{"formula": "Ge₃Si₅W₄", "sg": "Amm2", "xc": "rev-vdW-DF2", "near-Fermi-level density of states (DOS, window half-width ≈ 0.4 eV) [states/eV per atom]": 0.202}
{"formula": "hcp Co", "sg": "P63/mmc", "xc": "GGA-PBEsol", "total magnetic moment per atom [μ_B/atom]": 1.60, "lab value": "saturation moment per atom = 1.7 μB (0 K)"}
{"formula": "NbPtS₂Se₄Sn", "case": "2D sheet", "xc": "LDA", "remark": "doubtful: it includes the strain energy of another functional's geometry", "alloy formation energy referenced to the corresponding NbSnPtS₆ and NbSnPtSe₆ sheets [meV per atom]": 2.441}
{"formula": "lithium sulfide (Li₂S)", "sg": "Immm", "case": "neutral native S interstitial (Sᵢ), under +3.6% of biaxial strain in the (110) plane, 24-atom cell", "xc": "GGA-PBEsol", "theoretical widest gap in the density of states around E_F [eV]": 2.008, "theoretical E_gap (HOMO-LUMO) [eV]": 2.008}
{"formula": "sodium lithium antimonide (Na₃Li₃Sb₂)", "sg": "P3m1", "case": "(112̄0) surface, 12.7 Å film", "xc": "HSE06@PBE", "electron affinity χ [eV]": 2.64}
{"formula": "Ti2CN", "sg": "R-3m", "case": "(11-20) surface, 6.0 Å film", "xc": "GGA-PBEsol", "remark": "doubtful", "near-Fermi-level density of states (DOS, window half-width ≈ 0.2 eV) [states/eV per atom]": 0.542}
{"formula": "hexagonal GePd₂", "sg": "P6̄2m", "xc": "LDA", "lattice constant a [angstrom]": 6.621, "c-axis length [angstrom]": 3.409, "density [g cm⁻³]": 10.99, "mean nearest-neighbour (NN) spacing [angstrom]": 2.496, "minimum atomic pair distance r_min [angstrom]": 2.445, "lab value": "a = 6.673, c = 3.386 Å (Fe2P type), density = 10.69 g/cm³ (Fe2P type, X-ray density)"}
{"formula": "intermetallic Co₂Al₃", "sg": "C2/m", "case": "(100) surface, 7.4 Å film", "xc": "GGA-PBEsol", "remark": "doubtful: the cells may differ in a second way, such as a distortion that only some of them made, so their differences needn't come from the stated change", "mean nearest-neighbour (NN) spacing [angstrom]": 2.390, "height difference between the highest and lowest nuclei in the film [angstrom]": 5.524, "minimum atomic pair distance r_min [angstrom]": 2.356}
{"formula": "intermetallic Ni₂AuIn₂", "sg": "P3m1", "case": "(112̄0) surface, 6.4 Å film", "xc": "MACE-MPA-0 (machine-learned potential)", "γ_surf [J/m^2]": 0.92}
{"formula": "Ge₁₅Si", "sg": "P3m1", "case": "neutral Ge monovacancy (V_Ge) (site 12 of 15), 48-atom cell", "xc": "LAK", "remark": "doubtful: the moment doesn't fit the electron count, so bands are partly filled on this k-mesh", "net spin magnetic moment per cell [Bohr magnetons]": 0.586, "largest local spin magnetic moment μ_spin [Bohr magnetons]": 0.133}
{"formula": "MnZn", "sg": "Pm-3m", "case": "neutral Mn-on-Zn antisite, 32-atom cell, Mn-rich", "xc": "GGA-PBEsol", "formation enthalpy [eV]": 0.67}
{"formula": "GeO₄Sn", "sg": "Cmmm", "case": "neutral Sn monovacancy (V_Sn), 24-atom cell, from the pure elements", "xc": "SevenNet-l3i5 (machine-learned potential)", "formation enthalpy [eV]": 10.48}
{"formula": "monoclinic O₂Zr", "case": "(010) surface, 7.8 Å film", "xc": "GGA-PBEsol", "mean nearest-neighbour (NN) spacing [angstrom]": 2.018, "height difference between the highest and lowest nuclei in the film [angstrom]": 6.816, "minimum atomic pair distance r_min [angstrom]": 1.923}
{"formula": "hafnium zirconium selenide (HfZrSe₄)", "sg": "C2/m", "case": "2D sheet, 1 layer", "xc": "GLLB-SC", "remark": "doubtful", "electron effective mass [mₑ]": 0.34}
{"formula": "beta-Li₃O₄P", "case": "Mn atom occupying a Li lattice site (Mn_Li) (site 1 of 2), 16.7% Mn", "xc": "LDA+U", "remark": "doubtful: the cells may differ in a second way, such as a distortion that only some of them made, so their differences needn't come from the stated change", "theoretical widest gap in the density of states around E_F [eV]": 2.149, "theoretical E_gap (HOMO-LUMO) [eV]": 0.294, "lab value": "undoped Li3O4P (Pnma): optical gap = 8.37 eV (single crystal, 78 K, optical absorption edge at K = 100 cm-1)"}
{"formula": "bcc Fe", "sg": "Im3̄m", "case": "Zn substitutional (Zn_Fe), 1 in 32", "xc": "r²SCAN", "remark": "doubtful: it includes the strain energy of another functional's geometry", "energy of substitution [eV]": 0.04}
{"formula": "Mo₄S₃Se₅", "sg": "Pm", "case": "As atom occupying a Se lattice site (As_Se) (site 2 of 5), 20% As", "xc": "GGA-PBE", "theoretical widest gap in the density of states around E_F [eV]": 0.242, "theoretical E_gap (HOMO-LUMO) [eV]": 0.000}
{"formula": "tetragonal PbTiO3", "sg": "P4mm", "xc": "GGA-PBE", "lattice constant a [angstrom]": 3.842, "c-axis length [angstrom]": 4.760, "density [g cm⁻³]": 7.162, "mean nearest-neighbour (NN) spacing [angstrom]": 1.993, "avg. distance from Pb to its 4 NNs [angstrom]": 2.488, "lab value": "a = 3.889 Å (macedonite, tetragonal), density = 7.96 g/cm³"}
{"formula": "intermetallic IrCu₂", "sg": "P3̄m1", "case": "under -1.5% of biaxial strain in the (0001) plane ({111} on the underlying cubic axes)", "xc": "GGA-PBE", "lattice constant a [angstrom]": 2.623, "c-axis length [angstrom]": 6.457}
{"formula": "CSi₃", "sg": "R3m", "case": "(112̄0) surface, 4.9 Å film", "xc": "GGA-PBE", "theoretical E_g [eV]": 0.00}
{"formula": "Mn", "sg": "Fm3̄m", "xc": "MEAM (force field)", "cell volume per atom [A^3/atom]": 12.5, "lab value": "Mn (I-43m): volume = 12.20 Å³/atom (diffraction)"}
{"formula": "Sb2SeTe2", "sg": "P1", "case": "neutral Se vacancy (6-fold site), 30-atom cell, from the pure elements", "xc": "MACE-MPA-0+D3(BJ) (machine-learned potential)", "formation enthalpy [eV]": 1.74}
{"formula": "AlB₂N₂P", "sg": "Imm2", "case": "neutral B monovacancy (V_B) (next to 4 N), 30-atom cell", "xc": "GGA-PBEsol", "mean radial shift ⟨Δr⟩ of the defect's first neighbours (negative if inward) [angstrom]": 0.388, "largest displacement of a host atom [angstrom]": 0.443}
{"formula": "alpha-SnO", "sg": "P4/nmm", "case": "Cu substituting for Sn, 1 in 16", "xc": "r2SCAN+rVV10", "near-Fermi-level density of states (DOS, window half-width ≈ 0.4 eV) [states/eV per atom]": 0.083, "spin polarisation of the electronic states near the Fermi level [%]": -50.31, "net spin magnetic moment per cell [Bohr magnetons]": 0.970, "largest local spin magnetic moment μ_spin [Bohr magnetons]": 0.619}
{"formula": "yttrium niobium oxide (YNbO₄)", "sg": "P2₁", "xc": "PBE0@PBE", "theoretical E_g [eV]": 5.29, "lab value": "YNbO4 (monoclinic fergusonite, C2/c): band gap = 4.55 eV (powder, UV-vis diffuse reflectance)"}
{"formula": "Se", "sg": "P3₁21", "case": "Sb substitutional (Sb_Se), 1 in 27", "xc": "r2SCAN+D3(BJ)", "remark": "doubtful: it includes the strain energy of another functional's geometry", "energy of substitution [eV]": 0.20}
{"formula": "YSc2N3", "sg": "C2/c", "case": "C substituting for N (site 2 of 2), 16.7% C", "xc": "LDA", "theoretical E_gap (HOMO-LUMO) [eV]": 0.000}
{"formula": "beta-OPb", "xc": "r²SCAN", "theoretical E_g [eV]": 2.43, "lab value": "band gap = 2.8 eV (massicot (β), approximate value)"}
{"formula": "intermetallic AlCu", "sg": "P6̄m2", "case": "(112̄0) surface, 13.8 Å film", "xc": "GGA-PBEsol", "near-Fermi-level density of states (DOS, window half-width ≈ 0.2 eV) [states/eV per atom]": 0.252}
{"formula": "TiAl3", "sg": "C2/m", "xc": "PW91", "near-Fermi-level density of states (DOS, window half-width ≈ 0.4 eV) [states/eV per atom]": 0.583}
{"formula": "B2 NiAl", "sg": "Pm-3m", "case": "(110) surface, 8.1 Å film", "xc": "MACE-MPA-0 (machine-learned potential)", "γ_surf [J/m^2]": 1.56}
{"formula": "Ge₅N₈Si", "sg": "Pm", "xc": "r2SCAN+D3(BJ)", "theoretical widest gap in the density of states around E_F [eV]": 2.918, "theoretical E_gap (HOMO-LUMO) [eV]": 2.918}